DFT results

When GaCoRuNb [F$\bar{4}$3m] is calculated with DFT-r2SCAN, the bulk modulus B$_{0}$ is 217 GPa.
When C$_{10}$H$_{10}$F$_{6}$IN$_{2}$P [C2/m] (-0.5% isotropic strain within the (100) plane) is calculated with rVV10 (remark: doubtful), the conduction-band effective mass is 2.64 m0.
When Ta$_{4}$WCrZr$_{2}$C$_{8}$ [P$\bar{1}$] (-3% isotropic strain within the (001) plane) is calculated with DFT-r2SCAN, the net magnetic moment μ is 0.13 μB per atom.
When Cu$_{2}$LuGeP [I4mm] is calculated with DFT-PBEsol, the cell volume per atom is 15.1 Å3/atom.
We ran LC-ωPBE on Y3AlTe6 [R-3] (at 1 GPa) and found that its calculated electronic band gap is 5.09 eV.
When InCoZrMg [F$\bar{4}$3m] is calculated with DFT-PBEsol, the cell volume per atom is 16.6 Å3/atom.
We ran r2SCAN+D3(BJ) on C$_{8}$H$_{9}$NSe [P$\bar{1}$] (+1.5% (001) biaxial strain, out-of-plane dimension fixed) (remark: doubtful) and found that its harmonic average of the effective mass of holes over crystal directions is 3.416 m0.
We ran DFT-HSE06 on chalcopyrite silver indium selenide and found that its cell volume per atom is 28.2 Å3/atom. When it is measured, the volume is 27.00 Å³/atom (diffraction).
When FeGe$_{2}$ (iron digermanide) [I4/mcm] (strained +1.5% in shear between [110] and [001]) is calculated with BEEF-vdW, the calculated electronic band gap is 0.00 eV. Experimentally, unstrained FeGe2 (I4/mcm) has a band gap of 0 eV (metallic, no gap).
We ran vdW-DF-C09 on La2Ni2Au [Cmmm] (-0.8% biaxial strain in the (001) plane) and found that its mean density of states in a window of roughly ±0.2 eV centred on E$_{F}$ is 0.802 states/eV per atom.
When TeAsI [P21/m] is calculated with GLLB-SC, the conduction-band effective mass is 0.27 m0.
When a two-dimensional (2D) nanosheet of CuCl$_{2}$ (copper(II) chloride) (-1.2% in-plane uniaxial strain perpendicular to the shortest lattice vector) is calculated with HSE03, the calculated electronic band gap is 2.20 eV.